First-principles data

At the PBEsol level, ScIrZn2 (I4/mmm) shows a C13 of 126.8 GPa, a C33 of 167.9 GPa, a C44 of 97.61 GPa, an isotropically averaged Drude plasma energy of 5.424 eV, a free-carrier plasma energy in the ab plane of 5.803 eV and an intraband plasma energy for polarisation parallel to the c axis of 4.572 eV.

According to MS0, WIr (Cmmm) (on the lattice of VIr) has a theoretical bandgap energy of 0.0 eV.

At the r2SCAN+rVV10 level, hafnium ditelluride (P63mc) (on the lattice of TiTe2) shows a N(E) within ~0.2 eV of EF of 0.293 states/eV per atom.

At the RPA@r2SCAN level, AgAlO2 (I-42d) shows a heat of formation of -2.1 eV per atom.

At the PBEsol level, ZrV2C (P63/mmc) (remark: without LO-TO splitting) shows a top zone-centre optical mode of 694 cm-1.

According to HSE06, In5GaN4As2 (P1) has a heat of formation of 0.0 eV per atom.

According to r²SCAN, zircon-type gadolinium arsenate has a frequency of the lowest Γ-point optical mode (negative values denote imaginary frequencies) of 89.07 cm-1.

At the PBEsol level, HfCr2N (P4/nmm) (remark: without LO-TO splitting) shows a top zone-centre optical mode of 590 cm-1.

At the WC level, LaScGeO5 (C2/c) shows an electron effective mass m* of 0.50 m_e.

According to rVV10, Ti2SSeTe2 (P3m1) (-2.4% biaxial strain in the (0001) plane) (remark: without LO-TO splitting) has a top zone-centre optical mode of 343 cm-1.

At the r2SCAN-L level, CaLa (P-3m1) shows a heat of formation of 0.0 eV per atom.

At the MACE-MPA-0 (machine-learned potential) level, CaMgPH (R-3m) (+1% biaxial strain in the (11-20) plane) (remark: without LO-TO splitting) shows a top zone-centre optical mode of 1081 cm-1.

According to HSE06, CaCrOSe (Pmn21) (remark: doubtful: it relaxed to a cell whose proportions differ from the given one's by over 8%) has a cell volume per atom of 20 Å^3/atom.

According to HISS, Cu5AgSi (P4/mmm) (remark: doubtful: it relaxed to a cell whose proportions differ from the given one's by over 8%) has a frequency of the lowest Γ-point optical mode (negative values denote imaginary frequencies) of 52.72 cm-1.

At the r²SCAN level, Sc2ZrAlC (P4/mmm) shows a heat of formation of -0.7 eV per atom.

According to r²SCAN, LaScNi2Sn2 (P-3m1) has a cell volume per atom of 21 Å^3/atom.

At the r²SCAN level, NaInGeF6 (P312) shows a mass per unit volume of 3.548 g cm⁻³, an avg. NN distance rNN of 1.968 Å, an a-axis length of 5.594 Å and an average nearest-neighbor distance at the 6-coordinate Ge site of 1.809 Å.

At the r2SCAN+D4 level, AuCuGa2O4 (P-6m2) shows a theoretical bandgap energy of 0.7 eV.

According to HISS, BaSrTa2N2O4 (I4mm) has a theoretical smallest direct gap of 3.287 eV. Experimentally, BaSrTa2N2O4 (alloy, Pm-3m) has a band gap of 1.95 eV (diffuse reflectance).

At the r2SCAN+SOC level, Ta2W3Nb2 (R-3m) shows a heat of formation of 0.0 eV per atom.

According to HISS, Be5Ti (P6/mmm) has a frequency of the lowest Γ-point optical mode (negative values denote imaginary frequencies) of 300.6 cm-1.

According to optPBE-vdW, ordered Al0.5In0.5Se2 (C2/m) has a heat of formation of -0.5 eV per atom.

At the N12 level, AgGeSeF (P4/nmm) shows a frequency of the lowest Γ-point optical mode (negative values denote imaginary frequencies) of -147.5 cm-1.

According to vdW-DF, rubidium orthovanadate (P-43m) has a frequency of the lowest Γ-point optical mode (negative values denote imaginary frequencies) of 33.58 cm-1.

According to r2SCAN-L, Ag2Cu (P4/mmm) has a theoretical bandgap energy of 0.0 eV.

At the rMS-RPBEl level, Y2Ni2CSi2 (C2/m) (at 1.5 GPa) shows a N(E) within ~0.2 eV of EF of 0.608 states/eV per atom.

According to r²SCAN, CdZnSSe (R3m) (-1.5% uniaxial strain along [0001]) has an avg. transverse strain εT of 0.476 %.

At the PET-OMAD-S (machine-learned potential) level, In4PSb3 (Amm2) shows a frequency of the lowest Γ-point optical mode (negative values denote imaginary frequencies) of 31.31 cm-1, a lattice thermal conductivity at 300 K, averaged over x, y and z of 6.524 W/(m·K) and an average lattice thermal conductivity of the isotopically pure crystal at 300 K of 6.548 W/(m·K).

At the PET-MAD-S 1.6 (machine-learned potential) level, MgSc2Hf (P4/mmm) shows a Hill shear modulus of 26.55 GPa, a Hill Young's modulus EH of 68.44 GPa, a C11 of 105.7 GPa, a C12 of 11.40 GPa, a C13 of 44.08 GPa and a C33 of 75.87 GPa.

At the HSE06 level, KGaTe2 (I4/mcm) shows a mass per unit volume of 4.598 g cm⁻³, an avg. NN distance rNN of 2.867 Å, an a-axis length of 8.661 Å, a cell length c of 7.011 Å and an average nearest-neighbor distance at the 2-coordinate Te site of 2.655 Å.

According to PET-MAD-S 1.6 (machine-learned potential), Ca2Zn3S5 (R3m) has a cell volume per atom of 24 Å^3/atom.

At the r²SCAN level, SrCaBi2O6 (R3) (-2.25% biaxial strain in the (10-10) plane, other dimensions held) shows a frequency of the lowest Γ-point optical mode (negative values denote imaginary frequencies) of 94.17 cm-1, a mean high-frequency relative permittivity of 4.603 and a long-wavelength refractive index n∞ averaged over polarisation directions of 2.146.